First-principles data

In5Ga3P8 (Cm) by HSE06 => calculated widest DOS gap near the Fermi level EF 1.449 eV, calculated E_gap (HOMO-LUMO) 1.449 eV
FrK2As (Fm-3m), point defect Cs_K, substitution level 1/16 by HSE06 (remark: doubtful: the k-mesh, or the interpolation on it, may be too coarse) => calculated widest DOS gap near the Fermi level EF 1.030 eV
In2Ga3Al2P7 (R3m), Ge substituting for Al (site 1 of 2), 16.7% Ge by HSE06 (remark: doubtful) => calculated widest DOS gap near the Fermi level EF 0.795 eV, total spin moment ms of the cell 1 Bohr magnetons
BaMnP2S8 (P-3) by PBEsol => calculated widest DOS gap near the Fermi level EF 0.392 eV, calculated E_gap (HOMO-LUMO) 0.392 eV
Pb3O4 (lead tetroxide) (Pbam), point defect Pt_Pb (site 2 of 2), substitution level 1/12 by B3PW91 => calculated widest DOS gap near the Fermi level EF 1.983 eV, calculated E_gap (HOMO-LUMO) 1.983 eV [observed: undoped Pb3O4 (red lead, P42/mbc): band gap 2.25 eV]
SrPt4P6 (C2/c), point defect La_Sr, substitution level 1/4 by HSE06 => calculated widest DOS gap near the Fermi level EF 0.674 eV, calculated E_gap (HOMO-LUMO) 0.000 eV
SiC (carborundum) (P3m1) by DD-PBE0 => calculated widest DOS gap near the Fermi level EF 2.728 eV, calculated E_gap (HOMO-LUMO) 2.728 eV [observed: SiC (4H polytype, P63mc): band gap 3.26 eV]
K3NaCu2P2 (Pm) by HSE06 => calculated widest DOS gap near the Fermi level EF 1.688 eV, calculated E_gap (HOMO-LUMO) 1.688 eV